Calculated properties

1. hcp La (P63/mmc): r²SCAN (remark: doubtful) density of electronic states g(E) within roughly 0.2 eV on either side of the Fermi level 1.779 states/eV per atom, average Fermi velocity 3.060 10⁵ m/s
2. KRh2P2 (I4/mmm): r2SCAN+rVV10 calculated E_gap 0.0 eV
3. TiNbN₂ (P-3m1): r²SCAN (remark: without LO-TO splitting) ω_max(Γ) 687 cm^-1
4. NaI (sodium iodide) (Fm-3m), P = 1 GPa: HSE06@PBE calculated smallest direct gap 4.822 eV [lab value: NaI (rock salt, Fm-3m) at ambient pressure: band gap 5.9 eV (mostly low-temperature values)]
5. ordered Sn₀.₂₅Si₀.₇₅ (P3m1): GGA-PBEsol bulk modulus B 73 GPa
6. CaC2-type LuC2 (I4/mmm): GGA-PBEsol in-plane ρλ product 10.82 10⁻¹⁶ Ω m², ρλ along the c-axis 7.810 10⁻¹⁶ Ω m²
7. Ti₄CN₃ (Pm-3m): r²SCAN dimensionless electron–phonon coupling λel-ph 0.590, conduction-electron mean free path at 300 K 4.683 nm
8. Nb₃Ru₂Al (P4/mmm): PET-OMat-S (machine-learned potential) average volume per atom 17 Å3/atom
9. B1 sodium fluoride, -0.5% biaxial strain parallel to (001): WC ΔE vs. the undeformed cell 0.128 meV atom⁻¹, average in-plane normal stress (+ tensile, − compressive) -0.615 GPa
10. AgCuAl₂ (P4/mmm): GGA-PBEsol in-plane ρλ product 7.567 10⁻¹⁶ Ω m², ρλ along the c-axis 7.246 10⁻¹⁶ Ω m²
11. Al₃NP₂ (P3m1), +1.6% biaxial strain parallel to (11-20): r²SCAN average volume per atom 17 Å3/atom
12. TiWC (P3m1): r²SCAN (remark: doubtful) ab-plane electron-phonon resistivity at 300 K 84.02 μΩ cm, phonon-induced electrical resistivity in the c direction at 300 K 65.84 μΩ cm, dimensionless electron–phonon coupling λel-ph 0.193, conduction-electron mean free path at 300 K 6.811 nm
13. hexagonal close-packed sodium: DFT-LDA bulk modulus B 9 GPa [lab value: Na (Im-3m): bulk modulus 6.3 GPa (293 K)]
14. NbC (niobium carbide) (P-6m2): r²SCAN average volume per atom 12 Å3/atom [lab value: NbC (Fm-3m): volume 11.16 Å³/atom (diffraction)]
15. TiNb3H8 (Pm-3m): GGA-PBE density of electronic states g(E) within roughly 0.4 eV on either side of the Fermi level 0.336 states/eV per atom
16. SrMg₃O₄ (Pm-3m): GGA-PBEsol average volume per atom 12 Å3/atom
17. ordered Ga₀.₅Al₀.₅N (I-42d): GGA-PBEsol average electron effective mass 0.24 m0
18. V₃NbN₄ (P4/mmm): PW91 calculated E_gap 0.0 eV
19. ordered Si₀.₅Ge₀.₅ (Pmma), -1% biaxial strain parallel to (001): HSE calculated smallest direct gap 1.226 eV
20. hexagonal magnesium diboride, -0.8% [0001] uniaxial strain: GGA-PBEsol in-plane ρλ product 8.463 10⁻¹⁶ Ω m², ρλ along the c-axis 10.02 10⁻¹⁶ Ω m², ΔE vs. the undeformed cell 0.456 meV atom⁻¹, uniaxial stress (tension positive) -2.248 GPa
21. delafossite CuGaO2 (R-3m), at 10 GPa: PET-OMAD-S (machine-learned potential) bulk modulus B 206 GPa [lab value: CuGaO2 (delafossite, R-3m) at ambient pressure: bulk modulus 202 GPa (powder)]
22. Ir (iridium), -3% biaxial strain parallel to (001): GFN1-xTB (tight binding) average volume per atom 15 Å3/atom [lab value: unstrained Ir (Fm-3m): volume 14.15 Å³/atom (diffraction)]
23. Mo₃Rh (P-6m2): GGA-PBEsol average volume per atom 15 Å3/atom
24. TiAgNiAl (P4mm), in the TiRuNiAl lattice: GGA-PBEsol density of electronic states g(E) within roughly 0.2 eV on either side of the Fermi level 0.649 states/eV per atom, average Fermi velocity 3.199 10⁵ m/s, direction-averaged Drude plasma frequency 4.386 eV, unscreened plasma energy in the basal plane 4.271 eV, intraband plasma frequency ωp (E ∥ c) 4.606 eV, bulk resistivity × MFP, directional mean 11.42 10⁻¹⁶ Ω m²